Relaxed structures from a DFT study of interstitial Mn in AlN (P63mc)

They can include metastable forms and reference structures, such as a clean host or a free molecule. Learned potentials proposed many of the starting structures, and made any amorphous part.

A periodic cell (Al32MnN32, charge -2, net moment 1 μB), relaxed in HSE06 with forces of up to 0.12 eV/Å left:
65
Lattice="7.7677 2.6908 -4.9791 -1.5535 8.0724 -4.9791 7.7677 2.6908 4.9791" pbc="T T T"
N 4.781 9.673 -8.354
N 7.827 9.846 -8.018
Al 6.236 8.974 -7.453
Al 3.212 9.19 -7.336
N 7.775 6.341 -5.571
N 10.804 11.676 -5.599
N 4.68 6.286 -5.52
N 6.203 8.957 -5.535
N 9.321 8.992 -5.491
N 3.096 8.859 -5.393
Al 7.918 4.529 -5.193
Al 12.47 12.431 -5.218
Al 7.745 9.868 -4.964
Al 3.131 7.095 -4.858
Al 0.06 7.162 -4.947
Al 6.213 7.156 -4.925
Al 9.286 7.203 -4.889
Al 4.629 9.832 -4.916
Al 10.819 9.984 -4.835
Al 6.463 3.487 -3.314
N 8.006 4.523 -3.326
N 4.661 4.371 -3.229
N 7.781 9.836 -3.08
N 1.59 4.473 -3.028
N 10.92 4.474 -3.036
N 3.18 7.055 -2.969
N 6.223 7.103 -3.043
N 9.275 7.181 -3.001
N 14.026 9.86 -3.012
N 10.844 9.967 -2.951
N 4.693 9.751 -2.927
N 12.324 7.263 -2.849
Al 3.131 3.517 -2.459
Al 0.037 3.611 -2.456
Al 9.36 3.578 -2.489
Al 3.116 8.876 -2.483
Al 6.276 8.885 -2.487
Al 1.607 6.245 -2.409
Al 7.726 6.165 -2.439
Al 10.815 6.263 -2.437
Al 9.341 8.981 -2.42
Al 12.405 9.073 -2.409
Al 4.767 6.084 -2.293
Mn 5.381 3.681 -1.489
N 1.669 0.848 -0.622
N 9.28 3.59 -0.583
N 10.833 6.252 -0.571
N 6.346 8.929 -0.629
N 3.061 3.623 -0.478
N 7.779 6.261 -0.519
N 14.057 6.26 -0.511
N 9.353 8.927 -0.526
N 4.607 6.482 -0.367
Al 12.412 7.156 -0.112
Al 10.852 4.483 0.015
Al 3.156 1.8 0.052
Al 7.74 4.487 0.074
Al 6.243 7.203 0.081
Al 9.326 7.155 0.056
N 6.141 3.614 0.239
Al 4.522 4.706 0.256
N 10.869 4.448 1.884
N 7.862 4.51 2.039
Al 6.212 3.578 2.238
Al 9.386 3.539 2.491

A periodic cell (Al32MnN32, net moment 1 μB), relaxed in HSE06:
65
Lattice="7.7677 2.6908 -4.9791 -1.5535 8.0724 -4.9791 7.7677 2.6908 4.9791" pbc="T T T"
N 4.674 9.861 -8.045
N 7.747 9.889 -8.028
Al 3.095 9.016 -7.479
Al 6.21 8.966 -7.445
N 3.088 9.06 -5.589
N 4.619 6.283 -5.51
N 7.738 6.288 -5.529
N 6.197 8.977 -5.547
N 9.292 8.992 -5.527
N 10.856 11.692 -5.53
Al 7.788 4.494 -4.956
Al 9.293 7.198 -4.951
Al 3.041 7.317 -5.034
Al 4.655 9.883 -4.957
Al 7.737 9.893 -4.958
Al 10.845 9.89 -4.953
Al 12.435 12.548 -4.956
Al -0.033 7.204 -4.949
Al 6.18 7.19 -4.941
Mn 3.121 5.362 -3.926
N 4.808 4.429 -3.084
N 1.426 4.486 -3.09
N 7.792 4.486 -3.066
N 6.185 7.194 -3.054
N 3.065 7.27 -3.082
N 4.646 9.873 -3.067
N 7.729 9.898 -3.069
N 10.867 4.533 -3.04
N 9.293 7.197 -3.044
N 12.414 7.19 -3.039
N 10.846 9.894 -3.047
N 13.938 9.864 -3.046
Al -0.041 3.593 -2.457
Al 9.331 3.606 -2.463
Al 7.727 6.276 -2.505
Al 3.091 9.001 -2.457
Al 6.194 8.979 -2.467
Al 9.277 9.003 -2.49
Al 12.39 8.983 -2.451
Al 3.109 3.621 -2.438
Al 6.266 3.569 -2.449
Al 1.522 6.297 -2.435
Al 4.649 6.271 -2.438
Al 10.853 6.318 -2.441
N 1.561 0.922 -0.566
N 3.085 3.624 -0.553
N 9.315 3.614 -0.565
N 14.062 6.24 -0.628
N 4.623 6.291 -0.552
N 7.678 6.256 -0.617
N 6.203 8.964 -0.566
N 9.254 9.017 -0.608
N 6.212 3.595 -0.547
N 10.858 6.339 -0.511
Al 9.154 7.176 -0.057
Al 3.09 1.841 0.033
Al 4.648 4.499 0.029
Al 7.755 4.492 0.023
Al 10.855 4.524 0.044
Al 12.581 7.109 -0.039
Al 6.169 7.18 0.031
N 7.757 4.502 1.912
N 10.854 4.518 1.929
Al 6.222 3.588 2.467
Al 9.31 3.615 2.512

A periodic cell (Al32MnN32, charge +2, net moment 5 μB), relaxed in HSE06 with forces of up to 0.34 eV/Å left:
65
Lattice="7.7677 2.6908 -4.9791 -1.5535 8.0724 -4.9791 7.7677 2.6908 4.9791" pbc="T T T"
N 4.661 9.877 -8.052
N 7.786 9.872 -8.049
Al 3.107 8.965 -7.441
Al 6.221 8.863 -7.339
N 4.708 6.277 -5.551
N 7.779 6.405 -5.607
N 9.322 8.986 -5.557
N 10.785 11.612 -5.608
N 3.117 8.974 -5.546
N 6.213 8.992 -5.496
Al 7.78 4.678 -5.15
Al 12.281 12.475 -5.151
Al 4.677 4.492 -4.954
Al 3.167 7.174 -4.973
Al 9.35 7.208 -4.968
Al 10.876 9.85 -4.968
Al 6.215 7.199 -4.928
Al 4.651 9.881 -4.93
Al 7.785 9.873 -4.934
Mn 7.782 2.699 -3.925
N 1.572 4.504 -3.085
N 4.644 4.511 -3.057
N 7.773 4.504 -3.073
N 10.895 4.509 -3.075
N 3.114 7.174 -3.084
N 9.338 7.165 -3.077
N 10.908 9.882 -3.077
N 13.986 9.863 -3.075
N 6.228 7.182 -3.044
N 12.437 7.187 -3.049
N 4.663 9.872 -3.028
N 7.797 9.866 -3.029
Al 0.021 3.63 -2.524
Al 3.103 3.6 -2.467
Al 1.583 6.278 -2.474
Al 4.662 6.301 -2.467
Al 7.785 6.307 -2.462
Al 10.898 6.292 -2.47
Al 3.095 8.954 -2.524
Al 6.229 8.976 -2.492
Al 9.38 8.953 -2.527
Al 12.443 8.968 -2.469
Al 6.115 3.662 -2.361
Al 9.432 3.661 -2.361
N 1.542 0.888 -0.569
N 3.113 3.596 -0.573
N 4.671 6.294 -0.573
N 7.783 6.292 -0.567
N 10.914 6.263 -0.572
N 14.023 6.272 -0.563
N 9.444 8.915 -0.635
N 6.23 9.009 -0.568
N 6.208 3.608 -0.516
N 9.316 3.602 -0.518
Al 7.948 9.78 -0.175
Al 3.116 1.808 0.012
Al 4.644 4.511 0.044
Al 7.765 4.511 0.048
Al 9.367 7.149 0.006
Al 6.221 7.186 0.012
Al 10.869 4.496 0.05
N 10.891 4.494 1.935
N 7.779 4.505 1.951
Al 6.218 3.602 2.49
Al 9.338 3.596 2.487

A periodic cell (Al32MnN32, charge +2, net moment 1 μB), relaxed in DD-RSH-CAM:
65
Lattice="7.7677 2.6908 -4.9791 -1.5535 8.0724 -4.9791 7.7677 2.6908 4.9791" pbc="T T T"
N 4.698 9.899 -8.08
N 7.747 9.895 -8.08
Al 6.221 8.913 -7.388
Al 3.122 8.975 -7.447
N 7.778 6.414 -5.599
N 3.123 8.976 -5.55
N 9.313 8.991 -5.562
N 10.777 11.609 -5.598
N 4.718 6.275 -5.546
N 6.209 9.002 -5.522
Al 7.779 4.712 -5.09
Al 12.251 12.459 -5.09
Al 3.176 7.173 -4.973
Al 9.351 7.217 -4.967
Al 10.869 9.846 -4.967
Al 4.677 4.492 -4.937
Al 6.215 7.223 -4.934
Al 4.658 9.888 -4.931
Al 7.773 9.88 -4.938
Mn 7.781 2.7 -4.181
N 1.567 4.509 -3.084
N 7.773 4.461 -3.101
N 10.887 4.501 -3.068
N 3.108 7.177 -3.084
N 9.338 7.163 -3.075
N 10.909 9.883 -3.075
N 13.988 9.873 -3.068
N 4.655 4.505 -3.048
N 6.229 7.189 -3.036
N 12.45 7.18 -3.038
N 4.665 9.869 -3.02
N 7.794 9.868 -3.026
Al 0.017 3.634 -2.515
Al 3.107 3.604 -2.464
Al 1.564 6.289 -2.481
Al 4.661 6.296 -2.464
Al 7.784 6.288 -2.468
Al 10.901 6.285 -2.467
Al 3.091 8.956 -2.515
Al 6.232 8.984 -2.466
Al 9.376 8.955 -2.519
Al 12.45 8.969 -2.467
Al 6.158 3.637 -2.405
Al 9.388 3.635 -2.41
N 3.111 3.597 -0.568
N 4.669 6.296 -0.569
N 7.784 6.287 -0.571
N 10.92 6.256 -0.566
N 9.45 8.912 -0.629
N 1.522 0.878 -0.518
N 6.213 3.605 -0.539
N 9.305 3.601 -0.543
N 14.046 6.258 -0.514
N 6.23 9.032 -0.518
Al 7.975 9.764 -0.113
Al 3.121 1.81 0.026
Al 4.659 4.503 0.04
Al 7.762 4.501 0.048
Al 10.849 4.485 0.045
Al 9.372 7.142 0.006
Al 6.221 7.181 0.026
N 10.885 4.49 1.944
N 7.782 4.504 1.959
Al 6.231 3.594 2.514
Al 9.332 3.59 2.513

A periodic cell (Al32MnN32, net moment 3 μB), relaxed in DD-RSH-CAM with forces of up to 0.14 eV/Å left:
65
Lattice="7.7677 2.6908 -4.9791 -1.5535 8.0724 -4.9791 7.7677 2.6908 4.9791" pbc="T T T"
N 4.663 9.87 -8.044
N 7.731 9.895 -8.038
Al 3.097 9.001 -7.48
Al 6.199 8.975 -7.446
N 4.652 6.303 -5.557
N 3.093 9.055 -5.586
N 7.738 6.282 -5.525
N 6.2 8.985 -5.547
N 9.293 8.993 -5.535
N 10.864 11.695 -5.525
Al 7.775 4.492 -4.953
Al -0.018 7.194 -4.958
Al 6.193 7.194 -4.955
Al 9.292 7.196 -4.963
Al 3.087 7.316 -5.02
Al 4.656 9.893 -4.957
Al 10.849 9.892 -4.964
Al 12.433 12.559 -4.955
Al 7.742 9.889 -4.949
Mn 3.093 5.397 -3.886
N 7.772 4.492 -3.063
N 10.857 4.521 -3.057
N 6.208 7.207 -3.063
N 9.297 7.198 -3.058
N 12.414 7.192 -3.059
N 4.652 9.89 -3.065
N 7.741 9.889 -3.058
N 10.85 9.889 -3.058
N 13.948 9.876 -3.056
N 4.744 4.445 -3.027
N 1.433 4.452 -3.027
N 3.083 7.308 -3.027
Al 6.238 3.581 -2.451
Al 9.315 3.61 -2.467
Al 7.743 6.283 -2.501
Al 10.854 6.305 -2.475
Al 6.198 8.991 -2.468
Al 9.295 8.993 -2.477
Al 12.401 8.986 -2.475
Al 3.088 3.547 -2.436
Al -0.051 3.582 -2.446
Al 1.483 6.327 -2.435
Al 4.693 6.327 -2.437
Al 3.093 9.029 -2.446
N 1.554 0.915 -0.569
N 3.083 3.612 -0.559
N 6.21 3.599 -0.553
N 9.308 3.603 -0.568
N 4.636 6.299 -0.558
N 7.693 6.26 -0.607
N 10.856 6.285 -0.579
N 14.028 6.26 -0.605
N 6.206 8.971 -0.569
N 9.291 8.994 -0.58
Al 3.087 1.827 0.031
Al 4.647 4.5 0.012
Al 7.75 4.487 0.024
Al 10.855 4.505 0.023
Al 9.196 7.134 -0.04
Al 12.52 7.13 -0.045
Al 6.183 7.187 0.033
N 7.749 4.492 1.916
N 10.851 4.486 1.915
Al 6.211 3.596 2.481
Al 9.302 3.603 2.511

A periodic cell (Al32MnN32, charge -1, net moment 2 μB), relaxed in DD-RSH-CAM with forces of up to 0.10 eV/Å left:
65
Lattice="7.7677 2.6908 -4.9791 -1.5535 8.0724 -4.9791 7.7677 2.6908 4.9791" pbc="T T T"
Mn 6.222 10.76 -8.818
N 4.486 9.782 -8.112
Al 6.213 9.025 -7.406
N 4.679 6.272 -5.559
N 7.774 6.353 -5.624
N 9.334 8.963 -5.556
N 10.814 11.619 -5.623
N 3.091 8.954 -5.54
N 6.204 8.965 -5.514
Al 7.761 4.608 -5.041
Al 3.133 7.159 -4.969
Al 6.217 7.182 -4.964
Al 9.328 7.181 -4.974
Al 4.645 9.871 -4.97
Al 7.769 9.866 -4.976
Al 10.874 9.858 -4.974
Al 12.32 12.502 -5.041
Al 4.674 4.477 -4.947
N 1.603 4.452 -3.081
N 10.85 4.48 -3.06
N 7.753 4.68 -3.134
N 0.181 7.071 -3.138
N 3.161 7.15 -3.081
N 6.214 7.213 -3.071
N 9.331 7.192 -3.083
N 12.408 7.187 -3.066
N 10.866 9.85 -3.083
N 4.636 9.875 -3.071
N 7.766 9.868 -3.071
N 13.974 9.891 -3.06
N 4.677 4.476 -3.046
Al 3.137 3.559 -2.476
Al 1.622 6.24 -2.483
Al 4.701 6.267 -2.476
Al 7.769 6.34 -2.473
Al 10.865 6.27 -2.482
Al 3.075 8.946 -2.524
Al 6.198 8.987 -2.492
Al 9.336 8.961 -2.521
Al 12.432 8.983 -2.482
Al 10.823 11.63 -2.473
Al 6.259 3.562 -2.427
Al 9.272 3.562 -2.427
N 1.561 0.903 -0.606
N 3.107 3.581 -0.575
N 4.667 6.282 -0.575
N 7.773 6.301 -0.561
N 10.89 6.266 -0.58
N 13.965 6.289 -0.608
N 9.393 8.928 -0.643
N 6.213 8.961 -0.606
N 6.19 3.602 -0.534
N 9.32 3.599 -0.535
Al 7.88 9.802 -0.062
Al 3.087 1.786 0.03
Al 4.644 4.495 0.023
Al 7.756 4.496 0.009
Al 10.871 4.48 0.015
Al 6.211 7.197 0.029
Al 9.349 7.162 0.01
N 7.748 4.503 1.908
N 10.843 4.467 1.908
Al 6.194 3.6 2.486
Al 9.298 3.593 2.487
Al 7.773 6.319 2.454

A periodic cell (Al32MnN32, charge -2, net moment 1 μB), relaxed in DD-RSH-CAM:
65
Lattice="7.7677 2.6908 -4.9791 -1.5535 8.0724 -4.9791 7.7677 2.6908 4.9791" pbc="T T T"
N 4.804 9.577 -8.331
N 7.849 9.813 -8.059
Al 6.286 8.922 -7.438
Al 3.212 9.152 -7.403
N 7.76 6.303 -5.58
N 10.845 11.649 -5.583
N 4.674 6.304 -5.497
N 3.119 8.935 -5.486
N 6.222 8.948 -5.526
N 9.331 8.96 -5.513
Al 7.852 4.476 -5.168
Al 12.474 12.48 -5.167
Al 7.768 9.861 -4.965
Al 3.118 7.162 -4.917
Al 6.224 7.162 -4.935
Al 9.265 7.162 -4.892
Al 4.649 9.886 -4.944
Al 10.852 9.917 -4.892
N 8.086 4.498 -3.353
N 4.465 4.591 -3.135
N 6.228 7.152 -3.066
N 7.8 9.841 -3.086
N 1.543 4.474 -3.026
N 10.929 4.487 -3.033
N 3.105 7.182 -3.027
N 9.257 7.152 -3
N 4.703 9.771 -2.976
N 14.004 9.81 -3.032
N 10.86 9.925 -3.003
Al 6.823 3.232 -2.855
N 12.287 7.252 -2.796
Al 9.394 3.541 -2.46
Al 0.017 3.573 -2.469
Al 3.079 3.556 -2.461
Al 4.668 6.31 -2.456
Al 6.281 8.92 -2.497
Al 3.123 8.953 -2.472
Al 7.665 6.094 -2.426
Al 1.605 6.244 -2.436
Al 10.786 6.253 -2.377
Al 9.341 8.955 -2.449
Al 12.401 9.053 -2.376
Mn 5.393 4.052 -1.546
N 1.649 0.833 -0.636
N 14.011 6.256 -0.593
N 6.314 8.912 -0.636
N 9.369 8.936 -0.556
N 3.062 3.6 -0.489
N 9.337 3.583 -0.55
N 10.853 6.246 -0.518
N 4.623 6.305 -0.49
N 7.798 6.279 -0.506
Al 3.128 1.784 0.05
Al 7.738 4.477 0.036
Al 10.885 4.474 0.042
Al 12.438 7.164 -0.006
Al 7.822 9.831 0
Al 6.23 7.156 0.05
Al 9.333 7.164 0.063
N 6.082 3.658 0.235
Al 4.447 4.606 0.378
N 10.897 4.475 1.912
N 7.867 4.488 2.001
Al 6.208 3.585 2.277
Al 9.391 3.545 2.482

A periodic cell (Al32MnN32, charge -3, net moment 2 μB), relaxed in DD-RSH-CAM with forces of up to 0.11 eV/Å left:
65
Lattice="7.7677 2.6908 -4.9791 -1.5535 8.0724 -4.9791 7.7677 2.6908 4.9791" pbc="T T T"
Mn 6.559 10.634 -8.463
N 4.591 9.858 -7.913
Al 6.27 8.814 -7.363
Al 3.09 8.975 -7.44
N 7.884 9.922 -7.106
N 7.778 6.202 -5.564
N 4.588 6.277 -5.57
N 3.053 8.946 -5.551
N 10.913 11.688 -5.561
N 6.133 8.86 -5.453
N 9.487 8.864 -5.429
Al 7.81 9.86 -5.211
Al 7.752 4.259 -5.056
Al 4.61 9.853 -5.054
Al 6.2 7.067 -5.003
Al 3.036 7.173 -4.982
Al 12.644 12.665 -4.998
Al 9.325 7.1 -4.945
Al 10.936 9.897 -4.95
N 6.212 7.09 -3.162
N 4.606 9.899 -3.191
N 7.775 9.858 -3.227
N 1.548 4.497 -3.055
N 4.648 4.501 -3.078
N 10.908 4.521 -3.061
N 3.109 7.174 -3.07
N 9.304 7.154 -3.064
N 12.355 7.202 -3.133
N 10.881 9.888 -3.068
N 13.958 9.758 -3.031
N 7.803 4.536 -2.925
Al 6.18 8.94 -2.783
Al 9.305 8.976 -2.585
Al 3.108 3.586 -2.476
Al 4.679 6.296 -2.481
Al 7.75 6.292 -2.464
Al 10.862 6.305 -2.478
Al 12.389 8.949 -2.475
Al 3.14 8.986 -2.475
Al 6.189 3.601 -2.441
Al 1.605 6.268 -2.347
Al 9.467 3.716 -2.216
N 6.086 8.838 -0.988
N 1.629 0.974 -0.871
N 13.814 6.357 -0.764
N 9.3 8.977 -0.688
N 3.12 3.559 -0.59
N 6.191 3.615 -0.565
N 4.693 6.289 -0.588
N 7.741 6.347 -0.564
N 10.832 6.332 -0.583
N 9.357 3.764 -0.372
Al 7.583 9.85 -0.326
Al 3.058 1.755 -0.023
Al 4.628 4.511 -0.015
Al 7.733 4.561 -0.009
Al 10.966 4.561 0.039
Al 9.273 7.241 0.011
Al 12.386 7.197 -0.015
Al 6.222 7.288 0.009
N 7.717 4.493 1.854
N 10.928 4.531 1.877
Al 9.333 3.604 2.275
Al 6.149 3.606 2.391
Al 7.769 6.23 2.512

A periodic cell (Al32MnN32, charge +5), relaxed in DD-RSH-CAM with forces of up to 0.14 eV/Å left:
65
Lattice="7.7677 2.6908 -4.9791 -1.5535 8.0724 -4.9791 7.7677 2.6908 4.9791" pbc="T T T"
N 4.636 9.861 -8.071
N 7.637 9.948 -7.939
Al 6.117 8.823 -7.606
N 6.244 9.146 -5.67
N 4.638 6.298 -5.587
N 3.15 8.95 -5.602
N 10.837 11.643 -5.563
N 7.749 6.281 -5.531
N 9.333 8.924 -5.539
Al 7.655 4.497 -5.07
Al 6.179 7.109 -4.967
Al 9.343 7.128 -4.955
Al 3.085 7.174 -4.963
Al 10.871 9.848 -4.966
Al 12.393 12.542 -4.997
Al 4.625 9.825 -4.919
Al 7.844 9.576 -4.773
Al 9.436 3.662 -3.405
N 10.964 4.535 -3.182
N 1.492 4.512 -3.063
N 4.571 4.523 -3.125
N 9.302 7.136 -3.069
N 3.049 7.185 -3.072
N 6.208 7.169 -3.096
N 12.439 7.15 -3.117
N 4.658 9.846 -3.06
N 10.861 9.838 -3.081
N 13.961 9.784 -3.103
N 7.761 4.345 -2.966
N 7.761 9.849 -2.973
Al 6.024 3.587 -2.631
Al 3.044 3.625 -2.516
Al 4.612 6.302 -2.508
Al 7.759 6.267 -2.456
Al 10.869 6.269 -2.503
Al 6.173 8.937 -2.45
Al 12.398 8.933 -2.502
Al 3.09 8.956 -2.486
Al 10.868 11.609 -2.498
Al -0.011 3.609 -2.443
Al 1.533 6.286 -2.443
Al 9.357 8.92 -2.444
Mn 8.149 2.915 -1.503
N 6.383 3.509 -0.691
N 9.213 3.529 -0.58
N 3.13 3.607 -0.643
N 4.653 6.271 -0.617
N 7.74 6.299 -0.573
N 10.831 6.267 -0.599
N 13.919 6.266 -0.562
N 6.171 8.952 -0.56
N 9.307 8.957 -0.555
N 1.559 0.904 -0.401
Al 3.26 1.868 -0.105
Al 7.735 9.769 -0.091
Al 4.598 4.531 -0.012
Al 6.167 7.165 -0.019
Al 9.297 7.178 0.028
Al 12.366 7.207 -0.031
Al 11.017 4.575 0.081
Al 7.558 4.682 0.203
N 10.841 4.474 1.933
N 7.759 4.467 2.005
Al 6.167 3.548 2.523
Al 9.322 3.577 2.549

A periodic cell (Al32MnN32, charge +5, net moment 2 μB), relaxed in DD-RSH-CAM with forces of up to 0.19 eV/Å left:
65
Lattice="7.7677 2.6908 -4.9791 -1.5535 8.0724 -4.9791 7.7677 2.6908 4.9791" pbc="T T T"
N 4.722 9.909 -8.001
N 7.662 9.916 -7.971
Al 6.17 8.739 -7.645
N 6.246 9.098 -5.658
N 4.641 6.301 -5.59
N 3.149 8.951 -5.591
N 7.752 6.286 -5.535
N 9.342 8.935 -5.538
N 10.846 11.659 -5.53
Al 7.658 4.505 -5.075
Al 6.186 7.117 -4.965
Al 9.34 7.146 -4.959
Al 3.088 7.173 -4.96
Al 10.882 9.853 -4.966
Al 12.408 12.56 -4.992
Al 4.608 9.815 -4.89
Al 7.877 9.691 -4.803
Al 9.436 3.656 -3.407
N 10.959 4.529 -3.17
N 1.484 4.513 -3.067
N 4.526 4.554 -3.148
N 9.313 7.148 -3.074
N 12.432 7.142 -3.107
N 3.049 7.205 -3.07
N 6.206 7.169 -3.093
N 13.967 9.727 -3.128
N 10.88 9.857 -3.078
N 7.75 4.382 -3.004
N 4.663 9.849 -3.042
N 7.769 9.851 -2.968
Al 5.98 3.675 -2.663
Al 3.032 3.627 -2.513
Al 4.601 6.321 -2.511
Al 7.772 6.285 -2.462
Al 10.863 6.265 -2.496
Al 6.187 8.937 -2.452
Al 9.365 8.929 -2.453
Al 12.398 8.92 -2.499
Al 3.09 8.966 -2.462
Al 10.877 11.624 -2.478
Al -0.001 3.586 -2.448
Al 1.549 6.286 -2.441
Mn 7.917 2.78 -1.631
N 6.343 3.537 -0.676
N 3.129 3.615 -0.639
N 10.82 6.247 -0.599
N 4.65 6.266 -0.624
N 7.751 6.297 -0.584
N 13.917 6.273 -0.557
N 6.172 8.944 -0.55
N 9.315 8.96 -0.562
N 1.562 0.904 -0.393
N 9.18 3.504 -0.41
Al 3.256 1.875 -0.104
Al 12.344 7.203 -0.052
Al 7.741 9.764 -0.096
Al 4.607 4.529 -0.003
Al 6.176 7.136 -0.042
Al 9.301 7.18 0.019
Al 10.929 4.523 0.069
Al 7.676 4.653 0.173
N 10.862 4.481 1.948
N 7.772 4.456 2.009
Al 6.173 3.559 2.519
Al 9.336 3.575 2.556

A periodic cell (Al32MnN32, charge +5, net moment 4 μB), relaxed in DD-RSH-CAM with forces of up to 0.17 eV/Å left:
65
Lattice="7.7677 2.6908 -4.9791 -1.5535 8.0724 -4.9791 7.7677 2.6908 4.9791" pbc="T T T"
N 4.651 9.874 -8.062
N 7.659 9.933 -7.97
Al 6.126 8.777 -7.619
N 4.632 6.314 -5.606
N 3.145 8.94 -5.618
N 6.254 9.087 -5.648
N 7.749 6.3 -5.531
N 9.333 8.954 -5.497
N 10.845 11.654 -5.541
Al 7.651 4.516 -5.084
Al 10.898 9.858 -5.122
Al 9.34 7.143 -4.951
Al 3.082 7.173 -4.951
Al 6.195 7.181 -4.983
Al 12.396 12.554 -4.993
Al 4.626 9.822 -4.922
Al 7.85 9.749 -4.765
Al 9.447 3.667 -3.436
N 10.973 4.534 -3.191
N 1.482 4.526 -3.061
N 4.542 4.546 -3.147
N 9.305 7.126 -3.071
N 12.439 7.125 -3.119
N 3.052 7.195 -3.053
N 6.202 7.16 -3.093
N 4.663 9.841 -3.06
N 13.97 9.756 -3.12
N 7.759 4.37 -3.008
N 10.855 9.831 -2.983
N 7.759 9.837 -2.924
Al 5.992 3.63 -2.657
Al 3.031 3.634 -2.52
Al 4.62 6.305 -2.522
Al 7.761 6.256 -2.458
Al 10.868 6.263 -2.498
Al 12.465 8.87 -2.514
Al 3.093 8.972 -2.487
Al 10.854 11.696 -2.514
Al -0.003 3.597 -2.439
Al 1.523 6.296 -2.444
Al 6.176 8.927 -2.446
Al 9.289 8.872 -2.418
Mn 7.997 2.836 -1.632
N 6.33 3.546 -0.676
N 3.132 3.625 -0.647
N 4.663 6.259 -0.609
N 7.754 6.273 -0.573
N 10.834 6.261 -0.605
N 13.916 6.271 -0.561
N 6.166 8.937 -0.549
N 9.315 8.953 -0.546
N 1.561 0.907 -0.4
N 9.259 3.55 -0.256
Al 3.253 1.881 -0.127
Al 12.349 7.197 -0.054
Al 7.731 9.766 -0.101
Al 4.658 4.489 -0.025
Al 10.888 4.515 0.024
Al 6.198 7.137 -0.031
Al 9.303 7.162 0.023
Al 7.702 4.615 0.201
N 10.836 4.491 1.937
N 7.756 4.47 2.046
Al 6.179 3.545 2.521
Al 9.321 3.577 2.558

A periodic cell (Al32MnN32, charge -3), relaxed in DD-RSH-CAM with forces of up to 0.13 eV/Å left:
65
Lattice="7.7677 2.6908 -4.9791 -1.5535 8.0724 -4.9791 7.7677 2.6908 4.9791" pbc="T T T"
Mn 6.229 10.457 -8.233
Al 3.078 9.025 -7.473
Al 6.522 8.56 -7.36
N 7.931 9.826 -7.227
N 3.094 8.971 -5.58
N 10.893 11.683 -5.574
N 7.821 6.185 -5.492
N 4.606 6.267 -5.536
N 6.174 8.842 -5.482
N 9.506 8.875 -5.436
Al 7.832 9.862 -5.258
Al 4.653 9.869 -5.066
Al 4.648 4.495 -4.953
Al 6.223 7.054 -4.963
Al 3.063 7.194 -4.969
Al 12.548 12.605 -5.006
Al 7.832 4.23 -4.889
Al 9.346 7.119 -4.908
Al 10.939 9.905 -4.916
N 7.809 9.856 -3.252
N 4.618 9.898 -3.185
N 5.892 2.083 -3.078
N 10.884 4.516 -3.09
N 6.221 7.134 -3.121
N 3.125 7.215 -3.067
N 12.36 7.167 -3.075
N 1.546 4.465 -3.029
N 4.566 4.621 -3.048
N 9.31 7.172 -3.017
N 14.037 9.546 -2.951
N 10.902 9.9 -3.027
N 7.698 4.537 -2.931
Al 6.217 8.979 -2.751
Al 3.112 3.583 -2.472
Al 10.852 6.285 -2.453
Al 3.123 9.002 -2.491
Al 9.294 9 -2.505
Al 0.076 3.409 -2.392
Al 9.393 3.626 -2.404
Al 6.063 3.754 -2.395
Al 7.74 6.306 -2.429
Al 4.677 6.373 -2.435
Al 12.402 8.917 -2.428
Al 1.693 6.232 -2.343
N 6.144 8.935 -0.952
N 1.639 0.981 -0.836
N 13.914 6.338 -0.683
N 3.141 3.584 -0.576
N 10.852 6.328 -0.563
N 9.258 9.025 -0.571
N 6.183 3.646 -0.533
N 9.34 3.728 -0.509
N 4.719 6.34 -0.531
N 7.747 6.36 -0.539
Al 7.529 9.969 -0.109
Al 3.095 1.782 -0.039
Al 4.642 4.54 0.039
Al 10.915 4.537 0.013
Al 7.755 4.552 -0.012
Al 9.284 7.239 0.04
Al 6.248 7.366 0.098
N 7.765 4.415 1.85
N 10.867 4.52 1.862
Al 9.342 3.558 2.318
Al 6.188 3.596 2.438

A periodic cell (Al32MnN32, charge -3, net moment 2 μB), relaxed in DD-RSH-CAM with forces of up to 0.10 eV/Å left:
65
Lattice="7.7677 2.6908 -4.9791 -1.5535 8.0724 -4.9791 7.7677 2.6908 4.9791" pbc="T T T"
Mn 6.235 10.442 -8.306
N 4.376 10.097 -8.075
Al 3.076 9.019 -7.457
Al 6.523 8.606 -7.246
N 7.915 9.827 -7.068
N 3.083 8.968 -5.565
N 10.887 11.681 -5.582
N 7.804 6.205 -5.522
N 4.606 6.272 -5.539
N 6.154 8.837 -5.397
N 9.534 8.858 -5.395
Al 7.844 9.862 -5.184
Al 12.536 12.63 -5.066
Al 4.636 4.503 -4.959
Al 3.056 7.188 -4.973
Al 4.634 9.87 -5.038
Al 7.813 4.25 -4.936
Al 6.215 7.04 -4.945
Al 9.346 7.101 -4.909
Al 10.958 9.907 -4.915
N 4.61 9.904 -3.168
N 7.809 9.861 -3.23
N 10.889 4.515 -3.072
N 6.22 7.101 -3.116
N 3.113 7.202 -3.061
N 12.356 7.188 -3.087
N 1.55 4.482 -3.03
N 7.735 4.53 -2.956
N 4.576 4.594 -3.047
N 9.312 7.159 -3.028
N 14.02 9.636 -2.979
N 10.912 9.913 -3.034
Al 6.211 8.96 -2.768
Al 3.102 3.579 -2.466
Al 10.857 6.288 -2.451
Al 3.121 8.998 -2.488
Al 9.316 8.992 -2.538
Al 9.423 3.606 -2.358
Al 6.08 3.733 -2.395
Al 7.754 6.3 -2.435
Al 4.672 6.354 -2.434
Al 12.404 8.938 -2.436
Al 1.67 6.241 -2.314
N 6.128 8.893 -0.969
N 1.618 0.999 -0.867
N 13.883 6.366 -0.711
N 3.137 3.569 -0.575
N 10.852 6.333 -0.562
N 9.302 9.004 -0.64
N 6.178 3.64 -0.538
N 9.343 3.744 -0.469
N 4.725 6.327 -0.539
N 7.76 6.349 -0.548
Al 7.576 9.944 -0.185
Al 3.069 1.762 -0.025
Al 4.628 4.536 0.031
Al 10.925 4.548 0.017
Al 7.752 4.553 -0.013
Al 9.285 7.252 0.033
Al 6.265 7.343 0.06
N 7.745 4.445 1.843
N 10.88 4.527 1.861
Al 9.335 3.582 2.298
Al 6.174 3.611 2.422
Al 7.825 6.14 2.556
